Calculated properties

ordered Mg0.75Hg0.25O [Pmn2_1], (120) surface by r2SCAN+rVV10 → E_surf 1.30 J/m^2
BiSc2Se [R-3m] by r2SCAN+rVV10 → density 6.75 g/cc, energy relative to the most stable decomposition products 50 meV/atom, cohesive energy 4.73 eV per atom, electronic density of states at the Fermi level N(E_F) 0.51 per eV per atom
InGeSe3 [R-3] by HSE06 → total magnetic moment per atom 0.00 μB per atom
RuSrSi2 [P2_1/m] by isotropic Eliashberg theory in r2SCAN → isotropic Eliashberg T_c 0.0 K
In4Sr [C2/m] by r2SCAN → density 6.38 g/cc, energy relative to the most stable decomposition products -10 meV/atom, cohesive energy 2.68 eV per atom, electronic density of states at the Fermi level N(E_F) 0.32 per eV per atom
Ta3In2S6 [P-62m] by r2SCAN → formation energy -1.03 eV per atom
Ba10P6O24S [P-3] by r2SCAN → density 4.68 g/cc, energy relative to the most stable decomposition products 11 meV/atom, cohesive energy 5.83 eV per atom
SnMgBi2O6 [R3] by Boltzmann equation in the hybrid HSE06 → relative coherence contribution to the lattice thermal conductivity at room temperature (BTE, HSE06) 10.18 %, lattice thermal conductivity anisotropy ratio κ_max/κ_min at room temperature (BTE, HSE06) 1.02, HSE06 Boltzmann-transport lattice thermal conductivity κ_l along the poorest-conducting direction at room temperature 3.74 W/(m K), average fractional linewidth Γ/ω at room temperature from the HSE06 phonon BTE 3.65 %, orientation-averaged phonon thermal conductivity at room temperature calculated with the HSE06 hybrid functional 3.76 W/(m K)
AlCuTe2 [I-42d], temperature: 300 by Boltzmann equation in r2SCAN → BTE-calculated mean phonon thermal conductivity κ_ph at room temperature using the r²SCAN functional 9.85 W/(m K), lattice thermal conductivity along the least conductive direction at room temperature (BTE, r2SCAN) 9.75 W/(m K), highest-to-lowest directional ratio of lattice thermal conductivity κ_l at room temperature obtained by solving the BTE with r2SCAN force constants 1.02, r2SCAN Boltzmann-equation mean phonon linewidth relative to frequency at room temperature 1.07 %, r2SCAN BTE coherent share of κ_lat at room temperature 1.13 %; vs expt.: thermal conductivity 5.6 W/(m K) (300 K, less the electrons' part)
CuCaGe2O6 [C2/c] by r2SCAN+U → lowest optical phonon frequency ω_opt(Γ) 87 cm-1
ErZnAsO [P4/nmm], (102) surface by r2SCAN+rVV10 → E_surf 0.96 J/m^2
FeOF [P4_2/m] by r2SCAN+U, quasi-harmonic to first order → c-axis thermal expansion coefficient at room temperature (r2SCAN+U) 8.8 10⁻⁶/K
CuNa3Te2 [Pnma], (100) surface by r2SCAN+rVV10 (remark: perhaps lowered by a distortion) → E_surf 0.42 J/m^2
ordered Hg0.5Zn0.5SnAs2 [I-4] by r2SCAN+rVV10 → G 30 GPa, Young modulus 77 GPa
Ca3Zn2P4 [C2/m] by r2SCAN (remark: without scattering by electrons) → κ_ph,a (300 K, r2SCAN BTE) 3.38 W/(m K), κ_L along b at room temperature (r2SCAN, phonon BTE) 4.78 W/(m K), lattice thermal conductivity along [001] at room temperature obtained by solving the BTE with r2SCAN force constants 3.18 W/(m K), average lattice thermal conductivity κ_L at room temperature without isotope scattering (Boltzmann transport equation, r2SCAN) 3.91 W/(m K), maximum directional lattice thermal conductivity at room temperature from the Boltzmann transport equation with r2SCAN 4.78 W/(m K)
Cu2CdSiTeSe3 [Cm] by HSE06 → formation energy -0.46 eV per atom